Calculations on PbSe2Zn (space group P-6m2) with rev-vdW-DF2 yield an a of 4.057 Å, a length of lattice vector c of 17.47 Å, a calculated density of 5.743 g/cc, a nearest-neighbor distance averaged over all atoms of 2.596 Å, a shortest Pb nearest-neighbour distance of 2.823 Å and a d_max from Pb to its first coordination shell of 2.823 Å.
With revPBE, we obtain for AlCo2Fe (space group Fm-3m) a magnetic moment per atom of 1.25 μB/atom. As measured, it has a saturation moment per atom of 1.38 μB.
With DFT (PBEsol), we obtain for Mo6SbS8 (space group R-3) an atomic volume of 17.7 A^3/atom.
With DFT (PBEsol), we obtain for InSb-I an atomic volume of 34.7 A^3/atom. When it is measured, the volume is 34.12 Å³/atom (diffraction).